Calculated properties

Task: estimate the r2SCAN-L result for NaAsSe2 (Pbca).
Answer: mean atomic volume 26.6 Å^3/atom
When it is measured, the volume is 26.13 Å³/atom (diffraction).